1. AlLuPt (space group #62): r2SCAN meta-GGA V/N 18.7 Å3/atom
2. O9ScTa3 (space group #26): r2SCAN meta-GGA bulk modulus 124 GPa
3. Y3AsSe3 (space group Pm-3m): r2SCAN meta-GGA bulk modulus 72 GPa
4. Ir2S2SnTe (space group #4), (001) surface: r2SCAN meta-GGA (remark: on (001), next to Ir) Ea(CH4(g) dissociative adsorption, r2SCAN) 0.45 eV, CH4 dissociation barrier relative to the adsorbed molecule at the r2SCAN level 0.55 eV, transition-state (TS) energy for CH4 splitting at the r2SCAN level 0.45 eV
5. O8TlV3 (space group #11): a learned potential, on slabs that it relaxed and DFT didn't area-weighted surface energy of the Wulff shape (MLIP-relaxed slabs, no DFT relaxation) 0.43 J m⁻², fractional contribution of the dominant facet family to the Wulff surface area, using MLFF-relaxed rather than DFT-relaxed slabs 30 %, flatness of the equilibrium crystal shape from slabs relaxed with a machine-learning potential rather than DFT 1.73, equilibrium crystal shape (ECS) elongation from MLFF-relaxed slabs without DFT relaxation 1.06, equilibrium morphology sphericity (slabs optimised by ML potential, not by DFT) 0.88
6. AgCa2Hg2O6Y (space group #11), Na substitutional on Hg (NaHg): the study of a defect (r2SCAN, against HSE06's band edges) E_f(defect) at EF = (EV + EC)/2 for the most favorable chemical potentials 0.83 eV
7. Cd4ZnBe3S8 (space group P1): r2SCAN+rVV10 crystallographic density Dx 4.22 g/cm3, E_hull (compound itself excluded from the hull) 24 meV atom⁻¹, cohesive energy of the solid 3.66 eV/atom
8. Ge2NdY (space group #31): r2SCAN meta-GGA V/N 23.9 Å3/atom
9. rhombohedral AlF3: r2SCAN meta-GGA V/N 10.7 Å3/atom; vs lab value: volume = 10.90 Å³/atom (diffraction)
10. Er4Ge6Ir7 (space group #229), (211) surface: r2SCAN meta-GGA work function Φ 4.00 eV
11. AlBi2Mn4Sb2 (space group #84): r2SCAN meta-GGA bulk modulus 45 GPa
12. GeNNa (space group #186): DD-RSH-CAM with spin-orbit coupling theoretical band gap Eg 2.92 eV
13. F48Mg7Sn9 (space group #148): r2SCAN meta-GGA energy gain upon hole self-trapping 1.40 eV, ε_STH − ε_VBM 2.65 eV
14. Mg4MnP6Rh6 (space group #229): r2SCAN meta-GGA formation enthalpy -0.79 eV/atom
15. Mn2FeRh4Sb (space group Pmmn): r2SCAN meta-GGA largest site-resolved magnetic moment 4.01 μB, net magnetization 1.49 T, magnitude of the spin polarisation P at the Fermi energy 49 %, energy advantage of parallel spin alignment over the best alternative arrangement 35 meV per magnetic atom
16. MgNiO10SnTi3 (space group #2): HSE06 hybrid DFT theoretical band gap Eg 3.91 eV
17. MgIn3 (space group Pm-3m): r2SCAN+rVV10 V/N 23.9 Å3/atom
18. CaMgTe2 (space group #122), (102) surface: r2SCAN+rVV10 ionization potential 5.68 eV
19. AsI2LiMg2 (space group #164): HSE06 hybrid DFT theoretical minimum vertical gap between the valence and conduction bands 2.88 eV
20. BaPbS2 (space group C2/c): HSE06 with spin-orbit coupling where it matters, at 300 K m*_DOS,h (HSE06) 1.06 m_0
21. Ac2Al9 (space group #139): r2SCAN meta-GGA V/N 21.8 Å3/atom
22. Ga9O2S13Tl3 (space group #174): DD-r2SCANH with spin-orbit coupling DD-r2SCANH minimum direct gap minus fundamental gap 0.00 eV
23. Bi2C6Ti9 (space group #12): r2SCAN meta-GGA modulus of rigidity 91 GPa, Young's modulus 227 GPa
24. BiCuS3Sr (space group #63), (132) surface: r2SCAN meta-GGA specific surface energy 0.46 J m⁻²
25. AlAsNiO5 (space group #62), neutral missing O atom (VO): r2SCAN+U ΔM_tot per vacancy 0.00 μB
26. Ni4Ga4Si4H (space group R3m), no spin: r2SCAN meta-GGA V/N 13.0 Å3/atom
27. ordered Cd0.5Zn0.5BeO2 (space group #7): a search for surface states (r2SCAN) theoretical portion of the bandgap spanned by surface states 0.22 eV, theoretical extent of occupied surface states into the band gap 0.12 eV, theoretical extent of unoccupied surface states into the band gap 0.10 eV
28. Ba2Ni2GeP (space group C2/m): r2SCAN meta-GGA theoretical band gap Eg 0.00 eV
29. HfFe2Si2 (space group I4/mmm): r2SCAN meta-GGA formation enthalpy -0.49 eV/atom
30. O4Ru2Sr (space group #11), (001) surface: r2SCAN meta-GGA specific surface energy 0.95 J m⁻²
31. AuF48Pd8Sr7 (space group #2): HSE06 hybrid DFT theoretical band gap Eg 2.56 eV
32. Pd5Se4 (space group #14): r2SCAN meta-GGA formation enthalpy -0.33 eV/atom